Task: estimate the Tersoff (force field) result for hexagonal SiGe in P-6m2 ((10-10)-plane biaxial strain: +1.6%) (remark: without LO-TO splitting).
Answer: highest optical phonon frequency at Γ 498 cm^-1
In experiments on Si0.5Ge0.5 (diamond-type random alloy, Fd-3m), the highest zone-centre phonon is 490 cm⁻¹ (film, 300 K, Raman scattering).

Q: What does PBE+D3(BJ) give for W2SSe3 in Pmn21 (-1.5% biaxial strain in the (001) plane) (remark: without LO-TO splitting)?
A: The highest optical phonon frequency at Γ is 398 cm^-1.